## ordered CsSn₀.₅Ge₀.₅Br₃ (No. 83), +2.4% biaxial strain in the (100) plane
PBEsol results
cell volume per atom: 36.2 Å^3/atom

## F1 H7 Mg4 (No. 38)
PET-MAD-S 1.6 (machine-learned potential) results
cell volume per atom: 10.2 Å^3/atom

## lithium tetrabromogallate (LiGaBr₄) (No. 65)
PBE+D3(BJ) results
cell volume per atom: 25.1 Å^3/atom

## ordered Si₀.₅Ge₀.₂Sn₀.₃ (No. 8)
PBEsol results
cell volume per atom: 24.2 Å^3/atom

## ordered GaP₀.₇₅As₀.₂₅ (No. 115)
GFN1-xTB (tight binding) results
cell volume per atom: 22.9 Å^3/atom

## ordered Ge₁.₅Si₁.₅N₄ (No. 44)
PBEsol results
cell volume per atom: 9.2 Å^3/atom

## SbTaO4 (Cmmm)
CHGNet 0.3.0 (machine-learned potential) results
cell volume per atom: 13.9 Å^3/atom
observed: SbTaO4 (Pnna): volume 13.37 Å³/atom (diffraction)

## tungsten monophosphide (WP) (No. 216)
PET-OMat-S (machine-learned potential) results
cell volume per atom: 20.0 Å^3/atom
observed: WP (Pnma): volume 14.39 Å³/atom (diffraction)